DFT results

formula & symmetry & system & method & largest on-site spin moment [Bohr magnetons] & experiment \\
\hline
U₃ReO₁₂ & Im3̄m & - & PBEsol & 0.273 & - \\
Rb₄CdCo₃F₁₂ & P1 & - & r²SCAN & 2.760 & - \\
Fe3In & Fm-3m & - & r²SCAN & 2.824 & - \\
pyrochlore Lu₂V₂O₇ & Fd3̄m & 6 GPa & HSE06 & 0.996 & Lu2V2O7 (Fd-3m) at ambient pressure: ordered moment 0.97 μB (powder, for V, 5 K, SQUID saturation moment per V) \\